We ran DFT-LDA on LiCoC$_4$O$_4$ (P-43m) (external pressure of 2 GPa) and found that its average volume per atom is 16 Å³/atom.
We ran MACE-MPA-0 (machine-learned potential) on barium zirconium titanium oxide (Ba$_3$ZrTi$_2$O$_9$) (Pmm2) and found that its average volume per atom is 14 Å³/atom.
We ran DFT-LDA on ordered Mg$_{0.5}$Zn$_{0.375}$Cd$_{0.125}$S (C2) and found that its average volume per atom is 21 Å³/atom.
We ran PET-MAD-S 1.6 (machine-learned potential) on silver copper chloride (Ag$_4$CuCl$_5$) (R3m) ((0001) biaxial strain, ε = +1.6%) and found that its average volume per atom is 25 Å³/atom.
We ran MS1 on the Ce-Cu-Pt-In compound Ce$_4$CuPt$_3$In$_2$ (Amm2) and found that its average volume per atom is 22 Å³/atom.
When niobium nickel oxide (Nb$_3$NiO$_8$) (Cm) is calculated with SevenNet-0 (machine-learned potential), the average volume per atom is 14 Å³/atom.
When wurtzite MgSe (P6$_3$mc) (-1.5% [11-20] uniaxial strain) is calculated with GGA-PBEsol, the average volume per atom is 26 Å³/atom.
We ran GGA-PBEsol on the Hf-Pt-Cu-In compound HfPtCuIn (P4/nmm) and found that its average volume per atom is 17 Å³/atom.
When iron carbide (Fe$_2$C) (I4/mcm) is calculated with MACE-MPA-0 (machine-learned potential), the average volume per atom is 9 Å³/atom.
When GeSe3 (P21/m) is calculated with r2SCAN+rVV10, the average volume per atom is 25 Å³/atom.
We ran r2SCAN+D3(BJ) on post-perovskite MgSiO$_3$ and found that its average volume per atom is 8 Å³/atom. Experimentally, MgSiO3 (Pbca) has a volume of 10.40 Å³/atom (diffraction).
We ran HSE06+D3 on SnGeSSe3 (P3m1) (+2.4% biaxial strain in the (0001) plane) and found that its average volume per atom is 25 Å³/atom.